Computed values

[HSE] TaNb3PN3 in Cm: V/N = 11.9 Å3/atom
[r²SCAN] Y3Sc2GaN6 in P3m1: V/N = 12.7 Å3/atom
[MACE-MPA-0 (machine-learned potential)] Ca3Sc4O9 in R-3: V/N = 13.4 Å3/atom
[HSE] Ti2RuSi2 in C2/m: V/N = 14.5 Å3/atom
[vdW-DF-cx] RbLiCdO2 in P3m1: V/N = 15.7 Å3/atom
[GGA-PBEsol] RuRh2Al3 in P4/mmm: V/N = 13.1 Å3/atom
[HSE] ordered Ge1.5Sn1.5C in Cm: V/N = 20.2 Å3/atom
[MACE-MPA-0 (machine-learned potential)] Rh2In3Sn in Fmm2: V/N = 20.3 Å3/atom
[r2SCAN+SOC] ordered Ti2CS0.5Se0.5 in P-6m2: V/N = 12.9 Å3/atom
[GGA-PBEsol] half-Heusler ScPtSb in F-43m, -1% biaxial strain in the (110) plane: V/N = 20.7 Å3/atom
[TM] 4H-Cu: V/N = 11.4 Å3/atom; vs experimental value: Cu (Fm-3m): volume = 11.58 Å³/atom (diffraction)
[PET-OMAD-S (machine-learned potential)] MgHgS2 in R3m: V/N = 23.9 Å3/atom